DFT results

r2SCAN+rVV10 predicts that Mg₂ZnTe₃ [Pnnm, #58] has a theoretical band gap of 2.4 eV.

an optimally tuned hybrid with spin-orbit coupling predicts that Mg2Cd2Te3Se [C2] has a theoretical band gap of 2.8 eV.

DFT-r2SCAN predicts that MgBeS₂ [Pna2₁, #33] has a theoretical band gap of 4.6 eV.

DFT-HSE06 predicts that Cd₅Al₄S₁₁ [C2, #5] has a theoretical band gap of 3.3 eV.

DFT-HSE06 predicts that GaNb4Se8 [R3m] has a theoretical band gap of 0.8 eV. Experimentally, GaNb4Se8 (cubic lacunar spinel (high-temperature phase), F-43m) has a band gap of 0.12 eV (single crystal, four-probe dc resistivity).

DFT-HSE06 predicts that VSb₂I₂ [R3̄m, #166] has a theoretical band gap of 1.7 eV.

DFT-HSE06 predicts that Cs₃Ca₂F₇ [P4/mmm, #123] has a theoretical band gap of 8.4 eV.

DFT-HSE06 gives ordered Ge₀.₅Si₀.₅ [I4̄m2, #119] a theoretical band gap of 0.9 eV. When Ge0.5Si0.5 (alloy, amorphous) is measured, the optical gap is 1.43 eV (film, hydrogenated a-Si,Ge:H, about 50 at.% Ge, magnetron sputtered, Tauc plot).